AM05 run on Co2HfSi2 in I4/mmm, applied [100]–[001] shear of +1.2% finished: average DOS within approximately ±0.2 eV of the Fermi level = 0.511 states/eV per atom, E_strained − E_unstrained = 0.725 meV atom⁻¹, shear stress τ = 1.487 GPa
PBEsol run on Nb3W in Fm-3m finished: lowest optical-branch frequency at the BZ center (negative for an imaginary mode) = 165.2 1/cm, λe-ph = 0.682, conduction-electron mean free path at 300 K = 5.851 nm
PBEsol run on Mg2TaN3 in Cmc21 finished: cell volume per atom = 13 Å^3/atom
r2SCAN run on Zr2Zn3Si in Pmm2 finished: average DOS within approximately ±0.2 eV of the Fermi level = 0.411 states/eV per atom
PBEsol run on Sc2SnN in Immm finished: cell volume per atom = 19 Å^3/atom
r2SCAN run on YAl2 (yttrium dialuminide) in P6/mmm finished: formation energy = -0.6 eV/atom; vs observed: YAl2 (Fd-3m): formation enthalpy -0.523 eV/atom (298 K)
HISS run on HfZrRuZn in I4/mmm, fixed HfNbRuZn cell finished: calculated band-gap energy = 0.0 eV
r2SCAN run on PtPdPb4 in P4/mmm (remark: without LO-TO splitting) finished: maximum zone-center phonon frequency (no LO-TO splitting) = 117 1/cm
BEEF-vdW run on ZnLaPtAu in R3m finished: formation energy = -0.8 eV/atom
r2SCAN run on BaO in P63/mmc, at 2 GPa (remark: doubtful: two programs disagree under PBEsol) finished: lattice thermal conductivity at 300 K, averaged over x, y and z = 6.564 W m-1 K-1, 300 K lattice thermal conductivity (LTC) transverse to the c axis = 5.389 W m-1 K-1, c-axis lattice thermal conductivity at 300 K = 8.914 W m-1 K-1, mean κ_lat of the monoisotopic crystal at T = 300 K = 6.580 W m-1 K-1; vs observed: BaO (Fm-3m) at ambient pressure: thermal conductivity 2.3 W/(m K) (300 K), thermal conductivity 3 W/(m K) (300 K, experimental value quoted from Landolt-Börnstein)
HSE06 run on TaCuZn2 in P4/mmm finished: cell volume per atom = 15 Å^3/atom
PET-MAD-S 1.6 (machine-learned potential) run on Zr3Ta6B2C in C2/m finished: formation energy = -0.3 eV/atom
PET-OMAD-S (machine-learned potential) run on In2Ga2PAs3 in P3m1, +2.4% axial strain in the [0001] direction finished: cell volume per atom = 25 Å^3/atom
LDA run on La2Cu2GeSn in P-6m2 finished: average DOS within approximately ±0.2 eV of the Fermi level = 0.420 states/eV per atom
HSE06 run on CuHg2GaTeS3 in P1 finished: electron band mass = 0.10 m_e
PET-OMAD-S (machine-learned potential) run on In5P2As2Sb in Cm, under uniaxial strain of +1.6% in the [100] direction, other dimensions fixed (remark: without LO-TO splitting) finished: maximum zone-center phonon frequency (no LO-TO splitting) = 303 1/cm